TiWRu2 (P4/mmm), -3% biaxial strain in the (001) plane by DFT-PBE => atomic volume 14.4 Å³ per atom
SnCu3Ni3Li (Amm2), (100) in-plane biaxial strain of -2.4% by DFT-PBEsol => atomic volume 11.7 Å³ per atom
NiCoCaP2 (I-4m2) by MACE-MPA-0 (machine-learned potential) => atomic volume 14.1 Å³ per atom
CuMg2 (P6222), ε_[1-100] = -1%, uniaxial by EAM (force field) (remark: doubtful: it relaxed to a cell whose proportions differ from the given one's by over 8%) => atomic volume 19.5 Å³ per atom [measured: unstrained CuMg2 (Fddd): volume = 18.22 Å³/atom (diffraction)]
ordered Al0.75Ga0.25P (P-43m), ε_[001] = +1.5%, uniaxial by PET-OMat-S (machine-learned potential) => atomic volume 21.0 Å³ per atom
CoMgO2 (Cm) by rigid-ion Morse (force field) => atomic volume 12.0 Å³ per atom
ordered Hf0.8Ti0.2C (Immm), (100) in-plane biaxial strain of +0.8% by DFT-r2SCAN => atomic volume 12.2 Å³ per atom
CeCsO2 (P4/mmm), ε_[001] = +2%, uniaxial by DFT-PBE => atomic volume 24.2 Å³ per atom
GeCSi2O8 (C2) by MACE-MPA-0 (machine-learned potential) => atomic volume 12.5 Å³ per atom
TiNbHfN3 (P3m1) by DFT-PBE => atomic volume 10.8 Å³ per atom
ordered Ta0.5Nb0.5N (P3m1) by DFT-PBEsol => atomic volume 12.8 Å³ per atom
SiWO5 (I4mm) by PET-OMAD-S (machine-learned potential) => atomic volume 14.8 Å³ per atom
CrRuSr2O6 (I4/m) by PBE+U => atomic volume 12.3 Å³ per atom
ordered Sn0.5Ge0.4Si0.1 (Cm), ε_[010] = +3%, uniaxial by DFT (LDA) => atomic volume 27.2 Å³ per atom
La2O2Te (I4/mmm) by DFT-PBE => atomic volume 22.6 Å³ per atom [measured: volume = 22.13 Å³/atom (diffraction)]
InRbH4 (I-4m2) by PET-OMAD-S (machine-learned potential) => atomic volume 18.5 Å³ per atom
AlGa3B2N6 (Cm), at 10 gigapascals by DFT (LDA) => atomic volume 8.8 Å³ per atom
Pb3Hf2SnO9 (Pm) by DFT-PBEsol (remark: doubtful: it relaxed to a cell whose proportions differ from the given one's by over 8%) => atomic volume 14.0 Å³ per atom
ZrCo6SiGe5 (P6mm), (0001) in-plane biaxial strain of +3% by MACE-MPA-0 (machine-learned potential) => atomic volume 13.7 Å³ per atom
InTi3N4 (Pm-3m) by DFT-PBE => atomic volume 10.5 Å³ per atom
InGaAsSb (Pmm2), -0.75% biaxial strain in the (010) plane by PET-OMat-S (machine-learned potential) => atomic volume 29.5 Å³ per atom
defect chalcopyrite Ga2HgTe4 by DFT-r2SCAN => atomic volume 32.7 Å³ per atom
HfTaCSi (R3m) by revTPSS => atomic volume 14.5 Å³ per atom
Al3Co2La (Cmcm) by DFT-PBE => atomic volume 17.0 Å³ per atom
Fe2LaSrO6 (R32) by DFT-PBEsol => atomic volume 11.0 Å³ per atom
delta′-NbN by DFT-PBE => atomic volume 11.1 Å³ per atom [measured: volume = 10.55 Å³/atom (diffraction)]
NbKO3 (P4mm) by WC => atomic volume 12.8 Å³ per atom [measured: volume = 12.98 Å³/atom (diffraction)]
SnSiO4 (P2), -0.8% biaxial strain in the (100) plane by rigid-ion Morse (force field) => atomic volume 14.6 Å³ per atom
Al5Ni2 (P63/mmc) by EAM (force field) (remark: doubtful: it relaxed to a cell whose proportions differ from the given one's by over 8%) => atomic volume 15.8 Å³ per atom
Sn2AlCuO6 (Pmm2) by DFT-PBEsol => atomic volume 11.6 Å³ per atom
SiSn (P3m1), at 4 GPa by DFT-PBE => atomic volume 26.0 Å³ per atom
Ni2CoFeB2 (Fmm2), ε_[010] = -2.4%, uniaxial by SevenNet-l3i5 (machine-learned potential) => atomic volume 8.8 Å³ per atom